DFT results

compound  symmetry  system  functional  remark  theoretical energy gap [eV]  experimental value
rutile ruthenium oxide  -  (0 0 1) surface, 4.6 Å thick layer  PBE+D2  -  0.00  bulk RuO2 (rutile, P42/mnm): band gap = 0 eV (metallic, no gap)
NaCl-type lutetium mononitride  -  (0 0 1) surface, 11.7 Å thick layer  PBEsol  doubtful: the gap is so narrow that the bands may be crossed or inverted  0.08  bulk LuN (rock-salt, Fm-3m): band gap = 1.55 eV
ordered PbS₀.₅Se₀.₅  #166  (11-20) surface, 4.3 Å thick layer  HSE06  -  2.28  bulk PbS0.5Se0.5 (alloy, Fm-3m): band gap = 0.33 eV (300 K)
AlBN2  Cm  (010) surface, 6.7 Å film  HSE06@PBE  -  3.38  -
ordered NaSbSe₁.₇₅S₀.₂₅  #160  -  HSE06  -  1.19  -
ordered Sn₀.₅Si₀.₅O₂  -  thin (100)-oriented layer, around 9 Å in thickness, indices relative to the ordered structure's axes, outermost O exchanged for Se  HSE06@PBE  -  0.90  -
hafnium dioxide  -  thin (010)-oriented layer, thickness ≈ 8 Å, W substituted for the outermost Hf  HSE06@PBE  -  2.85  -
NbReSi  #189  (10-10) surface, 6.0 Å thick layer  AM05  -  0.00  bulk NbReSi (FeTiSi type (oI36), Ima2): band gap = 0 eV (a metal, no gap)
Ti3Nb  I4/mmm  (100) surface, 6.0 Å film  PBE  -  0.00  bulk Ti3Nb (phase not stated): band gap = 0 eV (a metal, no gap)
InAs  -  (110) film, about 9 Å thick, with P for the outermost As  HSE03  -  1.42  -
diyttrium carbide electride  #166  -  r²SCAN+rVV10  -  0.00  band gap = 0 eV (metallic, no gap)
ordered NiGe₀.₅Si₀.₅  -  thin (100)-oriented layer, thickness ≈ 9 Å, V substituted for the outermost Ge  r²SCAN  -  0.00  -
AgCl₅Na₄  #71  -  PBE0@PBE  -  4.98  -
Ta5Sb3As  Cm  -  PBEsol  -  0.00  -
O₉ReW₂  #164  -  r²SCAN  -  0.00  -
Ge₂Pd₂Sr  #139  (1 0 0) surface, 8.7 Å thick layer  PBE  -  0.00  bulk Ge2Pd2Sr (I4/mmm): band gap = 0 eV (a metal, no gap)
h-magnesia  -  (10-10) surface, 15.2 Å thick layer  PBE  -  3.05  bulk MgO (Fm-3m): band gap = 7.8 eV (direct)
PbSeSn₂Te₂  #156  (11-20) surface, 6.6 Å thick layer  PBEsol  -  0.34  -
ordered CdSe₀.₂₅S₀.₇₅  #221  -  revPBE  -  0.00  -
germanium phosphide  #12  free-standing 2D crystal, 2 monolayers  LDA  -  0.60  bulk GeP (C2/m): band gap = 0.9 eV
Ag₃I₄Na  #215  -  RPBE  -  2.15  -
ordered Ge₀.₅Sn₀.₅S₀.₅Te₀.₅  #38  free-standing 2D crystal, 3 monolayers  HSE06  -  0.00  -
GeHfSiO6  P1  -  PBE  -  4.56  -
ordered Hf₀.₅Ti₀.₅S₂  #7  (0 1 0) surface, 6.2 Å thick layer  r²SCAN  -  1.52  -